DFT results

ordered Cs₀.₅K₀.₅LiTe (P4mm) by PBEsol → calculated Eg 2.2 eV
BaPt₃Si₂ (P6/mmm) by PET-OMat-S (machine-learned potential) → volume 19 A^3/atom
SrPd₂As₂ (I4/mmm), constrained to the SrCo₂As₂ lattice by PBEsol → softest optical mode frequency at q = 0 (negative if unstable) 80.31 1/cm
Ta3Sn (Pm-3n), -1% uniaxial strain along [111] by PET-OMAD-S (machine-learned potential) → volume 18 A^3/atom; vs measured: unstrained Ta3Sn (Pm-3n): volume 18.36 Å³/atom (diffraction)
NbMo₄ (R3̄m) by HSE06 → density of states within about 0.2 eV of the Fermi energy 0.377 states/eV per atom, Hill shear modulus 123.8 GPa, Young's modulus (Voigt–Reuss–Hill average) 322.1 GPa, stiffness matrix element C11 425.4 GPa, stiffness matrix element C12 173.4 GPa, stiffness matrix element C13 205.1 GPa
ordered Ge₀.₅Si₀.₅C (P4̄m2), -1.2% (001) biaxial strain by PBEsol+D3(BJ) → ΔE vs. the undeformed cell 4.116 meV/atom, mean in-plane normal stress in the tension-positive convention -5.001 GPa
Sn₈PbSi (I4̄) by PET-OMAD-S (machine-learned potential) → volume 34 A^3/atom
CaYAgGa (F4̄3m) by vdW-DF-C09 → volume 23 A^3/atom
BaP (P-62m) by r²SCAN → volume 34 A^3/atom
HfAuAl (P6̄m2) by PBEsol → heat of formation -0.6 eV atom⁻¹
Rb₂In₂PbSn (P4mm), strained +5.4% in shear between [001] and [110] by PBEsol (remark: doubtful) → density of states within about 0.2 eV of the Fermi energy 0.190 states/eV per atom
Ta₂RhRu (P4/mmm), constrained to the Ta₂RhCo lattice by r²SCAN → calculated Eg 0.0 eV
ordered BeZn₀.₅Hg₀.₅S₂ (P4̄2m), +0.5% (001) biaxial strain by HSE06 → volume 18 A^3/atom
Ba2Ge (Fm-3m) by r²SCAN → Hill shear modulus 11.32 GPa, Young's modulus (Voigt–Reuss–Hill average) 28.87 GPa, stiffness matrix element C11 48.36 GPa, stiffness matrix element C12 7.94 GPa, stiffness matrix element C44 7.52 GPa, highest zone-center phonon frequency of the computed cell 128.1 1/cm
Hf2SnSiO8 (Cmm2) by HSE06 → volume 11 A^3/atom
SrPd₂Al (P6₃/mmc) by SevenNet-l3i5 (machine-learned potential) → bulk modulus B0 65 GPa
MgZn₅Te₆ (P3m1) by MACE-MPA-0+D3(BJ) (machine-learned potential) → Hill shear modulus 17.98 GPa, Young's modulus (Voigt–Reuss–Hill average) 48.15 GPa, stiffness matrix element C11 75.43 GPa, stiffness matrix element C12 41.17 GPa, stiffness matrix element C13 30.62 GPa, stiffness matrix element C33 92.12 GPa
Mg2Sc6N (Fm-3m) by r²SCAN → heat of formation -0.5 eV atom⁻¹
BaCu₂S₂ (I4₁/amd), -3% (001) biaxial strain by r²SCAN → calculated minimum vertical band gap 1.745 eV; vs measured: unstrained BaCu2S2 (α, Pnma): band gap 2.3 eV
MgGaAlSeSTe₂ (P1), +0.5% (010) biaxial strain by evGW@r2SCAN → calculated Eg 3.5 eV
VPtS₃Se (P3m1) by LDA → volume 17 A^3/atom
Ta3NbW2Ag2 (Pmm2), on the lattice of Ta3NbW2Ru2 by OFR2 → density of states within about 0.2 eV of the Fermi energy 0.830 states/eV per atom
Cs₂H₂S (I4/mmm) by DSH → calculated minimum vertical band gap 4.854 eV
cristobalite-type BAsO4 (I-4), -2.4% biaxial strain in the (110) plane by PET-MAD-S 1.6 (machine-learned potential) → ΔE vs. the undeformed cell 5.579 meV/atom, mean in-plane normal stress in the tension-positive convention -3.303 GPa
Na₂TlInBr₄ (P2/m) by PBEsol → calculated Eg 2.4 eV
anti-NiAs-type NbN, uniaxial [0001] strain of +1.6%, laterally clamped by HSE06 → calculated Eg 0.0 eV; vs measured: unstrained NbN (Fm-3m): band gap 0 eV (a metal, no gap)
rhombohedral silver fulminate (AgNCO) by AM05 → volume 17 A^3/atom; vs measured: volume 16.27 Å³/atom (diffraction)
Na₂ScMnSe₄ (P2/m) by PET-OMat-S (machine-learned potential) → volume 23 A^3/atom
SnSi2 (I-4m2), -1% biaxial strain in the (001) plane by PBEsol → volume 24 A^3/atom
Ba₂LaNbO₆ (I4/m), under uniaxial strain of -1.6% in the [100] direction by PBEsol → softest optical mode frequency at q = 0 (negative if unstable) -56.93 1/cm
Zr₂CdC (P6₃/mmc), constrained to the Zr₂InC lattice by PBEsol → density of states within about 0.2 eV of the Fermi energy 0.730 states/eV per atom
Ba₃GeO₅ (P4̄3m) by HSE12 → Poisson's ratio (Voigt–Reuss–Hill average) 0.348, aggregate compressional wave velocity VP 4.544 km s⁻¹, S-wave velocity of the polycrystalline material 2.192 km s⁻¹, Debye temperature derived from elastic moduli 274.7 K